Calculated properties

PBE gives ZrSiO4 [P2/c] (at 1.5 GPa) an average volume per atom of 11.4 Å³/atom. As measured, ZrSiO4 (I41/amd) at ambient pressure has a volume of 10.93 Å³/atom (diffraction).